DFT results

LiMgZnMn3O8 (R3m) / DFT (PBEsol) / volume: 10 Å³ per atom
V2ZrH4 (#88) / DFT (PBE) / volume: 8 Å³ per atom
Ru4Ge3Si (#146), -1% biaxial strain in the (0001) plane / DFT (PBE) / volume: 14 Å³ per atom
L10 AlTi / DFT-LDA / volume: 15 Å³ per atom
In3AlN4 (Pmm2) / PET-OMat-S (machine-learned potential) / volume: 15 Å³ per atom
Al2YLuO6 (#123) / r2SCAN meta-GGA / volume: 10 Å³ per atom
Ni3Pd2Co3 (#6), +2% biaxial strain in the (001) plane / EAM (force field) / volume: 12 Å³ per atom
Nb2C (#164), +1% biaxial strain in the (0001) plane / MACE-MPA-0 (machine-learned potential) / volume: 14 Å³ per atom
Nb2Se5 (#139) / SevenNet-l3i5 (machine-learned potential) / volume: 43 Å³ per atom
Pb2HfTiO6 (P4mm), +1.5% biaxial strain in the (001) plane / MACE-MPA-0 (machine-learned potential) / volume: 14 Å³ per atom
MoTi3Si3Ge (#6), -3% uniaxial strain along [100] / r2SCAN meta-GGA / volume: 15 Å³ per atom
Cu2ZrP2 (P-3m1), +2.4% uniaxial strain along [0001] / DFT-LDA / volume: 15 Å³ per atom
CdI2-type SnSe2 / rev-vdW-DF2 / volume: 27 Å³ per atom; vs observed: volume 25.74 Å³/atom (diffraction)
Ni3RuSi8 (#65), +0.5% biaxial strain in the (001) plane / DFT (PBEsol) / volume: 14 Å³ per atom
AlGaNAs (#156) / PET-MAD-S 1.6 (machine-learned potential) / volume: 16 Å³ per atom
ZnCdTe2 (#156) / DFT (PBE) / volume: 33 Å³ per atom
Zr2CaBaO6 (#44) / MACE-MPA-0 (machine-learned potential) / volume: 14 Å³ per atom
Ta2O5 (#59) / LAK / volume: 14 Å³ per atom; vs observed: Ta2O5 (Pmmm): volume 12.73 Å³/atom (diffraction)
PdPt4Ni3 (P4mm) / DFT (PBE) / volume: 14 Å³ per atom
Zn3IrGd2 (#194) / PBE+U / volume: 19 Å³ per atom
Nb3Hf5C8 (#123), P4/mmm order with 50% unlike pairs / SevenNet-l3i5 (machine-learned potential) / volume: 12 Å³ per atom
LuYO3 (#221) / MACE-MPA-0 (machine-learned potential) / volume: 15 Å³ per atom
rhombohedral FeBiO3 (#161) / DFT (PBEsol) / volume: 12 Å³ per atom; vs observed: volume 12.36 Å³/atom (296 K, diffraction)
AgCu2Zr (#225) / MACE-MPA-0 (machine-learned potential) / volume: 16 Å³ per atom
ZnPbSe2 (#187), at 1 GPa / DFT-LDA / volume: 28 Å³ per atom
Y2Co2AlAs (P4mm) / PET-OMat-S (machine-learned potential) / volume: 19 Å³ per atom
ZnMgAsI (#156) / PBE+D3(BJ) / volume: 28 Å³ per atom
GeSi3O8 (C2), -2% biaxial strain in the (100) plane / DFT-LDA / volume: 13 Å³ per atom
C3Si (#156) / LAK / volume: 8 Å³ per atom
W2GeSiO8 (#35) / PET-MAD-S 1.6 (machine-learned potential) / volume: 10 Å³ per atom
Mg3Al2O6 (R3m), at 12 GPa / rigid-ion Morse (force field) / volume: 10 Å³ per atom
Al2NiRu (#123), -3% biaxial strain in the (001) plane / PET-OMat-S (machine-learned potential) / volume: 12 Å³ per atom